Calculated properties

- cubic W (space group Im3̄m, cubic): DFT-r2SCAN average volume per atom 15.7 A^3/atom [lab value: volume = 15.85 Å³/atom (298 K, diffraction)]
- ordered InSe₀.₅S₀.₅, 2D slab, +2.4% uniaxial strain along the shortest lattice vector: PBE+D3 (remark: doubtful) ionization energy 6.08 eV